First-principles data

With r2SCAN, we obtain for SnMgK [P4/nmm, tetragonal] a bulk modulus of 20 GPa.

With r²SCAN with independent particles and HSE06's gap, at long wavelengths, we obtain for Rb2InGaH4 [Pmma] (gap: HSE06, wavelength: 589, thickness: 500) a n(0) (IPA) of 2.33 and a long-wavelength birefringence in the independent-particle approximation of 1.012.

With r2SCAN, we obtain for spinel CdCr2O4 [Fd-3m] a mean atomic volume of 11.4 Å³ per atom. Experiment gives CdCr2O4 (Fd-3m) a volume of 11.34 Å³/atom (diffraction).

With r2SCAN, we obtain for Cr2SiB2 [Pmmn, orthorhombic] a net spin moment of 0.00 μB/atom.

With r²SCAN+rVV10, we obtain for Rb2SeO3 [P-3m1, trigonal] a mean atomic volume of 21.0 Å³ per atom.

With r²SCAN+U, we obtain for Mo2CrLiO8 [C2/m, monoclinic] a calculated density of 4.09 g/cm^3.

Calculations on Co3AlS8 [R-3] with r2SCAN yield a mean atomic volume of 15.0 Å³ per atom.

With r2SCAN, we obtain for IrBaGe2As [I4mm, tetragonal] a net spin moment of 0.00 μB/atom.

With r²SCAN+U, we obtain for MnBaKIO6 [F-43m, cubic] a highest magnetic moment on any atom of 4.21 μ_B, a magnetization of 0.00 T and a FM stabilisation energy against the most favourable competing order of -42 meV per magnetic atom.

Calculations on cobaltous bromide (CoBr2) [I-42d, tetragonal] with r²SCAN+U yield a net spin moment of 0.00 μB/atom.

With r²SCAN0, we obtain for elpasolite AlLiK2F6 a formation energy from the elements of -3.57 eV atom⁻¹.

With r2SCAN, we obtain for OsFePbSrO6 [P1, triclinic] a mean atomic volume of 12.3 Å³ per atom.